Benchmark for GdTiGe (I4/mmm)

Lattice constant c: calculated: GGA-PBEsol 15.47 Å | lab: 15.412 Å (diffraction); 15.378 Å (powder X-ray diffraction); 15.45 Å (diffraction)
Volume: calculated: GGA-PBEsol 20.65 Å³/atom; PET-OMat-S (machine-learned potential) 21.57 Å³/atom; GGA-PBE 21.6 Å³/atom; r²SCAN 21.5 Å³/atom | lab: 21.33 Å³/atom (diffraction); 21.17 Å³/atom (diffraction)
Lattice constant a: calculated: GGA-PBEsol 4.002 Å | lab: 4.08 Å (diffraction); 4.06 Å (diffraction)
Net moment: calculated: GGA-PBE 2.917 μB/atom; r²SCAN 3.007 μB/atom; GGA-PBEsol 2.857 μB/atom | lab: 2.333 μB (saturation moment per atom, polycrystal, 10 K, saturation magnetisation)